Computed values

When BiTaS2Se2 [Cm] (-3% axial strain in the [010] direction) is calculated with PBE+D3(BJ), the lattice constant a is 12.35 Å, the lattice constant b is 3.482 Å, the lattice constant c is 6.695 Å, the density is 7.144 g/cm³, the mean distance to the nearest neighbour is 2.544 Å and the shortest distance from S to its first shell of neighbours is 2.344 Å.
We ran PBEsol on HfTiGe2 [Pmma] (+3% biaxial strain in the (001) plane) and found that its lattice constant a is 7.806 Å, its lattice constant b is 3.908 Å, its lattice constant c is 4.514 Å, its density is 8.964 g/cm³, its mean distance to the nearest neighbour is 2.761 Å and its shortest distance from Hf to its first shell of neighbours is 2.761 Å.
We ran PBEsol on In3Ga3N4As2 [Cm] (+3% biaxial strain in the (001) plane) and found that its lattice constant a is 13.86 Å, its lattice constant b is 3.643 Å, its lattice constant c is 8.557 Å, its density is 6.028 g/cm³, its mean distance to the nearest neighbour is 2.074 Å and its shortest distance from Ga to its first shell of neighbours is 1.917 Å.
When ordered Zn0.5Cd0.5Se0.5Te0.5 [P3m1] (biaxial ε_∥ = -1%, (11-20) plane) is calculated with PBEsol, the lattice constant a is 4.262 Å, the lattice constant c is 21.02 Å, the density is 5.734 g/cm³, the mean distance to the nearest neighbour is 2.560 Å, the shortest distance from Cd to its first shell of neighbours is 2.604 Å and the longest distance from Cd to its first shell of neighbours is 2.789 Å.
When ordered Cs1.5Rb0.5PtCl6 [P-4m2] is calculated with PBE, the lattice constant a is 7.434 Å, the lattice constant c is 10.50 Å, the density is 3.719 g/cm³, the mean distance to the nearest neighbour is 2.654 Å, the shortest distance from Pt to its first shell of neighbours is 2.350 Å and the longest distance from Pt to its first shell of neighbours is 2.355 Å.
When Zr7P4O8 [P-1] (+1% axial strain in the [010] direction) is calculated with r²SCAN, the lattice constant a is 6.464 Å, the lattice constant b is 6.806 Å, the lattice constant c is 7.777 Å, the density is 4.799 g/cm³, the mean distance to the nearest neighbour is 2.202 Å and the shortest distance from P to its first shell of neighbours is 2.546 Å.
When PbSnPSb [R3m] is calculated with PBE, the lattice constant a is 4.839 Å, the lattice constant c is 19.83 Å, the density is 5.931 g/cm³ and the mean distance to the nearest neighbour is 2.776 Å.
We ran PBEsol on Ge3Si3N8 [Cc] (-1% biaxial strain in the (100) plane) and found that its lattice constant a is 8.081 Å, its lattice constant b is 13.69 Å, its lattice constant c is 5.718 Å, its density is 4.348 g/cm³, its mean distance to the nearest neighbour is 1.762 Å and its shortest distance from N to its first shell of neighbours is 1.730 Å.
When ordered W0.25Mo0.75S1.5Te0.5 [Imm2] (biaxial ε_∥ = -3%, (010) plane) is calculated with r2SCAN+D3(BJ), the lattice constant a is 3.153 Å, the lattice constant b is 26.74 Å, the lattice constant c is 5.429 Å, the density is 6.671 g/cm³, the mean distance to the nearest neighbour is 2.434 Å and the shortest distance from Te to its first shell of neighbours is 2.686 Å.
When NaLi2CuS2 (sodium lithium copper sulfide) [P-6m2] is calculated with PBEsol, the lattice constant a is 4.191 Å, the lattice constant c is 5.973 Å, the density is 3.007 g/cm³ and the mean distance to the nearest neighbour is 2.553 Å.
When ordered Cd0.25Hg0.25Zn0.5Te [Cm] is calculated with PBE, the lattice constant a is 16.77 Å, the lattice constant b is 4.513 Å, the lattice constant c is 7.849 Å, the density is 6.017 g/cm³, the mean distance to the nearest neighbour is 2.731 Å and the β of the conventional cell is 117.6 °.
When KMgSb (potassium magnesium antimonide) [P4/nmm] (biaxial ε_∥ = -3%, (001) plane) is calculated with PBE, the lattice constant a is 4.696 Å, the lattice constant c is 8.535 Å, the density is 3.267 g/cm³, the mean distance to the nearest neighbour is 3.131 Å, the shortest distance from K to its first shell of neighbours is 3.560 Å and the longest distance from K to its first shell of neighbours is 3.821 Å. Experimentally, unstrained KMgSb (P4/nmm) has a = 4.812, c = 8.202 Å (diffraction).
We ran PBEsol on the Co-Pd compound Co5Pd [P-3m1] and found that its lattice constant a is 2.529 Å, its lattice constant c is 24.31 Å, its density is 9.895 g/cm³, its mean distance to the nearest neighbour is 2.440 Å, its shortest distance from Pd to its first shell of neighbours is 2.529 Å and its longest distance from Pd to its first shell of neighbours is 2.848 Å.
When Bi2Te [P4/nmm] (at 1 GPa) is calculated with PBE+D3(BJ), the lattice constant a is 3.883 Å, the lattice constant c is 11.68 Å, the density is 10.29 g/cm³, the mean distance to the nearest neighbour is 3.222 Å, the shortest distance from Te to its first shell of neighbours is 3.184 Å and the longest distance from Te to its first shell of neighbours is 3.184 Å.
We ran PBE+D3(BJ) on ordered W0.5Mo0.5SSe [Pm] (+3% axial strain in the [100] direction) and found that its lattice constant a is 5.743 Å, its lattice constant b is 3.201 Å, its lattice constant c is 6.417 Å, its density is 7.384 g/cm³, its mean distance to the nearest neighbour is 2.449 Å and its shortest distance from W to its first shell of neighbours is 2.410 Å.
We ran r2SCAN+D3(BJ) on ordered SnS0.5Se1.5 [P-3m1] (under 0.5 GPa) and found that its lattice constant a is 3.777 Å, its lattice constant c is 24.26 Å, its density is 5.612 g/cm³, its mean distance to the nearest neighbour is 2.666 Å, its shortest distance from S to its first shell of neighbours is 2.605 Å and its longest distance from S to its first shell of neighbours is 2.605 Å.